First-principles data

According to DFT-r2SCAN, Zr$_{5}$SbP$_{2}$ in No. 140 (remark: metallic, and in good metals electrons carry most of the heat) has a ratio of bulk to shear moduli (K/G) of 1.60, a longitudinal speed of sound of 6.07 km s⁻¹, a transverse sound velocity of 3.55 km s⁻¹, a Debye velocity of 3.93 km s⁻¹, a T$_{Debye}$ of 435 K and a minimum lattice contribution to the thermal conductivity of 1.0 W/(m·K). According to DFT-r2SCAN, MgPd$_{9}$In$_{2}$ in No. 123 has a ρ × λ (worst axis) of 11.5 ×10⁻¹⁶ Ω m². At the r2SCAN+rVV10 level, C$_{10}$H$_{8}$CdN$_{2}$O$_{2}$S$_{2}$ in No. 14 shows a heat of formation of -0.1 eV atom⁻¹. According to DFT-r2SCAN, Nb$_{2}$W in No. 139 has a width of the hyperbolic region of 0.00 eV and an average imaginary part of the interband relative permittivity (800–2500 nm) of 32. At the DFT-r2SCAN level, La$_{2}$Co$_{3}$Al$_{9}$ in No. 15 shows a La 5d electron count per atom (filled states) of 2.7, a DOS-weighted average of E − E$_{F}$ over occupied La 5d states of -2.26 eV, a La 4f electron count per atom (filled states) of 0.2, a DOS-weighted average of E − E$_{F}$ over occupied La 4f states of -1.44 eV, a Co 3d electron count per atom (filled states) of 8.0 and a DOS-weighted average of E − E$_{F}$ over occupied Co 3d states of -1.27 eV. According to DFT-r2SCAN, Zr$_{2}$CrFe$_{3}$ in No. 194 has an electronic DOS at the Fermi energy of 0.81 per eV per atom. At the DFT-HSE06 level, K$_{3}$NaO(NO$_{2}$)$_{2}$ in No. 71 shows a calculated band gap E$_{g}$ of 2.0 eV. At the DFT-r2SCAN level, NaAg4F5 in I4/m shows a calculated E$_{g}$ (direct) of 0.76 eV. According to r2SCAN+rVV10, C14H12O8S4 in P-1 has an average volume per atom of 11 Å^3/atom. In experiments on it, the volume is 11.43 Å³/atom (100 K, diffraction). According to r2SCAN+rVV10, Na$_{6}$PbI$_{8}$ in No. 225 has a heat of formation of -1.3 eV atom⁻¹. According to DFT-r2SCAN, ScNi4Ga in Cmmm has a closest Ni–Ga contact distance of 2.37 Å, a closest Ni–Ni contact distance of 2.40 Å and a closest Sc–Ni contact distance of 2.69 Å. According to DFT-r2SCAN, Ag$_{4}$SbSe$_{5}$ in No. 87 has an unscreened free-electron (Drude) plasma energy of 3.72 eV, an unscreened plasma energy (minimum over polarisation directions) of 3.09 eV, a lowest plasmon energy ħω_pl of 15.68 eV, a total solar absorptance of an opaque surface of 47 %, a T$_{vis}$ of a 10 nm film of 46 % and a width of the hyperbolic region of 0.00 eV. At the r2SCAN+rVV10 shifted to the HSE06 gap level, FrGdHgS3 in Cmcm shows a refractive index along the a axis at 589 nm of 2.43, a refractive index at 589 nm for light polarized along b of 2.33 and a refractive index along the c axis at 589 nm of 2.55. At the r2SCAN+rVV10 level, C$_{3}$H$_{12}$BN in No. 14 shows an elastic stiffness constant C$_{44}$ of 3.8 GPa, an elastic stiffness constant C$_{55}$ of 2.2 GPa, an elastic stiffness constant C$_{66}$ of 0.6 GPa, an elastic stiffness constant C$_{15}$ of 0.6 GPa, an elastic stiffness constant C$_{25}$ of -1.4 GPa and an elastic stiffness constant C$_{35}$ of -1.1 GPa. At the DFT-r2SCAN level, K$_{6}$TiF$_{12}$ in No. 148 shows an electronic DOS at the Fermi energy of 0.65 per eV per atom. According to r2SCAN+rVV10, PdPt$_{3}$In$_{2}$Te$_{6}$ in No. 164 has a R at λ = 450 nm of 59 %, a R at λ = 550 nm of 57 %, a R at λ = 633 nm of 56 % and a R at λ = 650 nm of 57 %. According to r2SCAN+rVV10, Rb$_{3}$TlSb$_{2}$ in No. 72 has a convex hull distance ΔE$_{hull}$ of 28 meV atom⁻¹, an E$_{coh}$ per atom of 2.19 eV atom⁻¹, a density of 4.50 g/cc and a SOC-corrected formation energy of -0.459 eV atom⁻¹. According to r2SCAN+rVV10, C12H10N4 in P21/c has a G-modulus of 5.5 GPa, an E of 14.6 GPa, a Poisson's coefficient ν of 0.32, a density of 1.40 g/cc, a bulk modulus (K) of 11.8 GPa and a universal anisotropy of 3.1. According to DFT-r2SCAN, Pd$_{15}$Sn$_{4}$Te in No. 123 has a closest Pd–Pd contact distance of 2.81 Å, a closest Pd–Sn contact distance of 2.81 Å and a closest Pd–Te contact distance of 2.84 Å. At the r2SCAN shifted to the HSE06 gap+SOC level, Cs2LiInBi2 in Ibam shows a static index of refraction (electronic only) of 3.35, an optical permittivity ε$_{opt}$ of 11.2, an index of refraction n for 589 nm light of 3.04, a double refraction at long wavelengths of 0.599, an optical birefringence at 589 nm of 0.204 and a photon energy at which the direct absorption coefficient reaches 1 μm⁻¹ of 0.53 eV. According to DFT-r2SCAN, the 119Sn Mössbauer spectrum of Nb$_{4}$Sn$_{2}$C in No. 55 has a Sn Mössbauer shift δ (w.r.t. CaSnO$_{3}$ or SnO$_{2}$) of 1.70 mm/s, a Sn quadrupole splitting of 1.30 mm/s, an EFG tensor eigenvalue V$_{zz}$ for Sn of -15.4 ×10²¹ V/m² and a tin electric field gradient (EFG) asymmetry parameter of 0.27. According to DFT-r2SCAN, K2NaSbF6 in P21/c has an electron effective mass of 1.50 m₀. According to DFT-r2SCAN, Ba$_{2}$NiH$_{6}$ in No. 64 has an electron effective mass of 0.66 m₀. According to r2SCAN+rVV10, Zn2RuCl8 in P-1 has a heat of formation of -1.1 eV atom⁻¹. At the r2SCAN+U level, PtCrO2 in R-3m shows a heat of formation of -1.7 eV atom⁻¹. According to DFT-r2SCAN, ordered LaGa$_{1.5}$Al$_{0.5}$ in No. 69 has a La 5d electron count per atom (filled states) of 2.0, a DOS-weighted average of E − E$_{F}$ over occupied La 5d states of -1.65 eV, a La 4f electron count per atom (filled states) of 0.1, a DOS-weighted average of E − E$_{F}$ over occupied La 4f states of -1.42 eV, a Ga 4s electron count per atom (filled states) of 1.0 and a DOS-weighted average of E − E$_{F}$ over occupied Ga 4s states of -6.62 eV. At the r2SCAN+rVV10 level, Fr2AgSbI6 in Fm-3m shows an EFG tensor eigenvalue V$_{zz}$ for Fr of 0.00 ×10²¹ V/m², an EFG tensor eigenvalue V$_{zz}$ for Ag of 0.00 ×10²¹ V/m², an EFG tensor eigenvalue V$_{zz}$ for Sb of 0.00 ×10²¹ V/m², an EFG tensor eigenvalue V$_{zz}$ for I of 50.7 ×10²¹ V/m², an iodine electric field gradient (EFG) asymmetry parameter of 0.00 and a size of the I NMR quadrupolar coupling C$_{Q}$ of 843 MHz. According to r2SCAN+rVV10, Sr3CaAs2N in Immm has an As 4s electron count per atom (filled states) of 1.8, a DOS-weighted average of E − E$_{F}$ over occupied As 4s states of -8.99 eV, an As 4p electron count per atom (filled states) of 4.8, a DOS-weighted average of E − E$_{F}$ over occupied As 4p states of -0.84 eV, a N 2p electron count per atom (filled states) of 4.7 and a DOS-weighted average of E − E$_{F}$ over occupied N 2p states of -1.25 eV. According to DFT-r2SCAN, BaLa2In2 in P4/mbm has an unscreened plasma frequency of 2.53 eV, an RMS Fermi velocity of 2.67 ×10⁵ m/s, an electrical resistivity times electron MFP of 23.9 ×10⁻¹⁶ Ω m², a lowest free-carrier plasma energy of 1.75 eV, a largest intraband plasma frequency of 3.62 eV and an electrical resistivity times electron mean free path (ρ·λ) for transport along the best axis of 12.8 ×10⁻¹⁶ Ω m². At the DFT-r2SCAN level, Na$_{3}$AlP$_{3}$O$_{9}$N in No. 198 shows a heat of formation of -2.4 eV atom⁻¹. According to DFT-r2SCAN, Mg$_{5}$Hf$_{3}$ in No. 123 has an unscreened free-electron (Drude) plasma energy of 4.02 eV, an unscreened plasma energy (minimum over polarisation directions) of 3.20 eV, a lowest plasmon energy ħω_pl of 13.38 eV, a plasmonic quality factor −ε$_{1}$/ε$_{2}$ at 633 nm of 1.2, a total solar absorptance of an opaque surface of 25 % and a T$_{vis}$ of a 10 nm film of 20 %. According to r2SCAN shifted to the HSE06 gap+SOC, Bi$_{2}$SbS$_{4}$Br in No. 12 has a calculated onset energy in excess of the band gap E$_{g}$ of 0.51 eV, a photon energy at which the direct absorption coefficient reaches 10 μm⁻¹ of 1.30 eV, an absorption coefficient at 589 nm from direct transitions of 30 per μm and an ideal solar cell efficiency η (thickness L = 0.5 μm, direct absorption) of 2.8 %.